Within vdW-DF-cx, CdCoF5 (Immm) (+1.2% shear strain between [010] and [001]) is found to have a DOS within ~0.2 eV of E_F of 0.753 states/eV per atom, a spin polarization near the Fermi level of -74.32 % and a highest spin magnetic moment among all atomic sites of 2.771 Bohr magnetons.

Within PBEsol, Hg4MgS2Se3 (R3m) (-1.5% isotropic strain within the (0001) plane) is found to have an E_strain of 3.405 meV atom⁻¹ and an average in-plane stress (σ_xx + σ_yy)/2 (tensile > 0) of -1.317 GPa.

GaCrBr2F (P4/mmm) (opposite spins on successive (100) layers) was studied in HSE06, where its magnetization M equals 0.00 Bohr magnetons per atom.

Ti2HfBa3O9 (Amm2) (-0.75% isotropic strain within the (010) plane) was studied in r²SCAN, where its volume equals 13.4 Å³/atom.

Within MACE-MPA-0 (machine-learned potential), Al4Cu2Ni (Cmmm) (at the lattice parameters of IrCu2Al4) is found to have a G_Hill of 52.47 GPa, a Young's modulus (Voigt–Reuss–Hill average) of 133.3 GPa, a Poisson's ratio (Hill) of 0.271, a polycrystalline longitudinal sound velocity of 5.914 km/s, a transverse wave speed c_T in a polycrystalline solid of 3.316 km/s and a θ_D from the mean sound velocity of 449.6 K.

Within r²SCAN, antiperovskite AlTi3N (-3% isotropic strain within the (111) plane) is found to have an a-axis lattice constant of 4.088 angstrom, a ρ_calc of 4.501 g/cm^3, an average nearest-neighbor distance of 2.200 angstrom, a shortest N nearest-neighbour distance of 2.044 angstrom, a distance from nitrogen to the furthest atom in its first coordination sphere of 2.044 angstrom and a strain along the (111) plane normal of 3.753 %. As measured, unstrained AlTi3N (cubic, Pm-3m) has a = 4.112 Å.

Re2S2TeSe (Imm2) was studied in r2SCAN-L (remark: doubtful: it includes the strain energy of another functional's geometry), where its heat of formation equals -0.48 eV/atom.

SnCa6SiNF (F-43m) was studied in vdW-DF3-opt1, where its heat of formation equals -1.34 eV/atom.

Within HSE06+D3(BJ), C8H6BrN3O2 (P-1) (at 4 GPa) is found to have a calculated E_g of 3.36 eV.

Ba2Pt2Au2BiAsSn2 (Pm) was studied in r²SCAN (remark: doubtful), where its DOS within ~0.2 eV of E_F equals 0.313 states/eV per atom.

WRu2Ni (P4/mmm) was studied in HSE06, where its calculated E_g equals 0.00 eV.

copper(I) dicyanamide (CuC2N3) (Pnma) (+2% isotropic strain within the (001) plane) was studied in PBEsol, where its volume equals 14.3 Å³/atom.

BaKSb (F-43m) was studied in LDA, where its volume equals 43.1 Å³/atom.

Li3CuCl4 (R3m) was studied in PBEsol, where its lowest q = 0 optical phonon frequency ν_opt (minus sign if imaginary) equals 30.36 1/cm, its mean clamped-ion dielectric constant equals 3.054 and its directionally averaged long-wavelength refractive index equals 1.748.

Within HSE06, hafnium disulphide (HfS2) (Pnma) is found to have a calculated smallest direct gap of 1.249 eV.

InCuAl2O5 (P3m1) (at the lattice parameters of Sc2CuInO5) was studied in TASK, where its DOS within ~0.2 eV of E_F equals 0.326 states/eV per atom and its highest spin magnetic moment among all atomic sites equals 0.097 Bohr magnetons.

Within HSE06+D3(BJ), C2N4O4S3 (C2/c) (at 1.5 GPa) is found to have a volume of 13.9 Å³/atom. As measured, C2N4O4S3 (C2/c) at ambient pressure has a volume of 15.61 Å³/atom (293 K, diffraction).

Within MS-B86bl, MnIrCoAl (P4/nmm) (+2.4% uniaxial strain along [001], other dimensions held) is found to have a DOS within ~0.2 eV of E_F of 0.628 states/eV per atom, a spin polarization near the Fermi level of 66.91 % and a highest spin magnetic moment among all atomic sites of 3.225 Bohr magnetons.

YAl12 (Fm-3m) was studied in r²SCAN, where its calculated E_g equals 0.00 eV.

Within rVV10, C2N2S2Se (Pnma) ((001) plane strained biaxially by +3.6%, remaining dimensions unchanged) is found to have a conduction-band effective mass of 0.83 m0.

TiHf4BN4 (I4/m) was studied in PBEsol, where its volume equals 11.4 Å³/atom.

ordered Ta0.5Nb0.5Pd3 (P-6m2) was studied in HSE06, where its calculated E_g equals 0.00 eV.

Within HSE06, Ga2ZnPo4 (Aem2) (remark: doubtful: it includes the strain energy of another functional's geometry) is found to have an energy per atom referenced to the I-4 atomic arrangement of 7.380 meV atom⁻¹.

Mg2CuAs2O8 (P-1) was studied in r²SCAN (remark: doubtful), where its direction-averaged hole mass m_h (harmonic mean) equals 3.265 m0.

Within HSE06+D3, C12H12N2Te2 (P-1) is found to have a distance from tellurium to the furthest atom in its first coordination sphere of 2.117 angstrom.

Within r²SCAN, Ti3ZrHf4O4 (Cm) ((010) plane strained biaxially by +1.6%, remaining dimensions unchanged) is found to have a DOS within ~0.4 eV of E_F of 0.324 states/eV per atom and an average in-plane stress (σ_xx + σ_yy)/2 (tensile > 0) of 6.718 GPa.

ordered SrS0.25Se0.75 (P4/mmm) was studied in CAM-B3LYP, where its calculated E_g equals 6.00 eV.

Within PBEsol+D3(BJ), Ga2Au2S3Te (C2) is found to have a volume of 21.9 Å³/atom.

Within PBEsol, Rh3Ta (P6_3/mmc) is found to have a bulk modulus B_0 of 293 GPa.

SnFeAg2S4 (Fmm2) (+2% isotropic strain within the (001) plane) was studied in PBEsol, where its highest spin magnetic moment among all atomic sites equals 3.070 Bohr magnetons, its E_strain equals 3.029 meV atom⁻¹ and its average in-plane stress (σ_xx + σ_yy)/2 (tensile > 0) equals 1.119 GPa.

VCsCl6 (F-43m) was studied in r²SCAN (remark: doubtful), where its conduction-band effective mass equals 2.81 m0.

Within r²SCAN, SnZrPb2O6 (Pm) is found to have a direction-averaged hole mass m_h (harmonic mean) of 0.916 m0.